Simulation summary

TaVO₅ in I4mm, no. 107, external pressure of 2 GPa
functional: GGA-PBEsol
cell volume per atom: 16.8 Å³ per atom
lab value: TaVO5 (Pnma) at ambient pressure: volume = 16.19 Å³/atom (diffraction)

WMoSe₄, freestanding sheet
functional: HSE
computed band gap: 2.12 eV

MoSb in P6₃/mmc, no. 194, keeping the CrSb lattice
functional: GGA-PBE
average DOS within approximately ±0.2 eV of the Fermi level: 1.144 states/eV per atom
Fermi velocity averaged over the Fermi surface: 3.093 10⁵ m/s
largest on-site spin moment: 0.000 Bohr magnetons

rhombohedral antimony, -1% [112̄0] uniaxial strain
functional: GGA-PBEsol
mean strain normal to the load axis: 0.348 %

Fe₂CoPt₃Ni₂ in Pmm2, no. 25, (001) plane strained biaxially by +1%
functional: MACE-MPA-0 (machine-learned potential)
elastic strain energy: 2.331 meV atom⁻¹
mean biaxial stress (tension positive): 2.784 GPa

Tl₂TeI₆ in Fm3̄m, no. 225
functional: LDA
remark: doubtful
hole effective mass (harmonic mean over directions): 0.642 mₑ

L12 NiPt₃ in Pm3̄m, no. 221
functional: AM05
remark: doubtful
magnetization M: 0.30 Bohr magnetons per atom

rutile germanium dioxide in P4₂/mnm, no. 136
functional: HSE
computed minimum vertical band gap: 2.710 eV
lab value: band gap = 4.68 eV (rutile)

Al4TeSe2S in P3
functional: PBE+D3(BJ)
electron band mass: 0.49 mₑ

Co₄NiGe in P6̄m2, no. 187
functional: GGA-PBEsol
cell volume per atom: 11.0 Å³ per atom

Hf₂SSe₃ in P3m1, no. 156
functional: GW (G0W0@PBE)
computed band gap: 0.99 eV
lab value: Hf2SSe3 (alloy, P-3m1): band gap = 1.35 eV (300 K, optical absorption edge)

In₃Cu₅O₄ in C2, no. 5
functional: GGA-PBE
remark: doubtful: it includes the strain energy of another functional's geometry
formation energy: -0.44 eV per atom

cubic zinc telluride
functional: GGA-PBEsol
cell volume per atom: 28.8 Å³ per atom
lab value: volume = 28.08 Å³/atom (diffraction)

Al₄Se₃S, freestanding sheet
functional: GGA-PBEsol
computed band gap: 1.83 eV

In₃Ga₂P₃As₂ in R3m, no. 160, external pressure of 4 GPa
functional: GGA-PBEsol
lowest ω_opt(Γ) (< 0 if imaginary): 33.72 cm^-1

alpha-tin monoxide, optimized starting from the Cmca phase
functional: r2SCAN+D3(BJ)-ATM
elastic stiffness constant C44: 29.91 GPa
energy per atom referenced to the P4/nmm structure: 0.00 meV atom⁻¹

Ga2Al3As5 in I-4m2, +0.8% biaxial strain in the (001) plane
functional: revPBE+D3(BJ)
hole effective mass (harmonic mean over directions): 0.222 mₑ
elastic strain energy: 1.003 meV atom⁻¹
mean biaxial stress (tension positive): 0.889 GPa

AgTe in Pnma
functional: GGA-PBE
hole effective mass (harmonic mean over directions): 0.804 mₑ

NbCrCSi in R3m, at 6 GPa
functional: GGA-PBE
computed band gap: 0.00 eV

Cs₂NaBiI₆ in P4/mmm, no. 123, P4/mmm-ordered, unlike-pair fraction 33%
functional: PET-OMat-S (machine-learned potential)
energy difference ΔE with respect to the Fm3̄m ordered configuration: 44.00 meV atom⁻¹

LaPb₃ in Pm3̄m, no. 221, keeping the LaSn₃ lattice
functional: GGA-PBEsol
remark: doubtful
average DOS within approximately ±0.2 eV of the Fermi level: 0.627 states/eV per atom
Fermi velocity averaged over the Fermi surface: 5.659 10⁵ m/s

NbTiReWS₈ in Pmm2, no. 25
functional: LDA
cell volume per atom: 17.2 Å³ per atom

GaAlSb₂ in P3m1, no. 156, (101̄0) plane strained biaxially by -1%
functional: PET-OMAD-S (machine-learned potential)
lowest ω_opt(Γ) (< 0 if imaginary): 29.26 cm^-1

Fe₂PtNi₅ in P4/mmm, no. 123, uniaxial ε_[001] = +1%, ε⊥ = 0
functional: GGA-PBEsol
magnetization M: 1.17 Bohr magnetons per atom